{"compound": "tetragonal FeRuV2", "space_group": "P4/mmm", "system": "+1.6% biaxial strain in the (100) plane, other dimensions held", "method": "LAK", "remark": "doubtful", "net magnetization [μB per atom]": 0.1}
{"compound": "α-Ti", "space_group": "P63/mmc", "system": "+0.8% biaxial strain in the (0001) plane", "method": "GFN1-xTB (tight binding)", "V/N [Å^3/atom]": 18, "experimental value": "unstrained Ti (P63/mmc): volume 17.66 Å³/atom (diffraction)"}
{"compound": "trigonal HgPbSe2", "space_group": "P3m1", "method": "rVV10", "remark": "doubtful: the gap is so narrow that the bands may be inverted", "orientationally averaged effective hole mass (harmonic average) [mₑ]": 0.525}
{"compound": "rhombohedral ordered Ge0.4Si0.6", "space_group": "R3m", "system": "+2% biaxial strain in the (0001) plane", "method": "Tersoff (force field)", "V/N [Å^3/atom]": 22}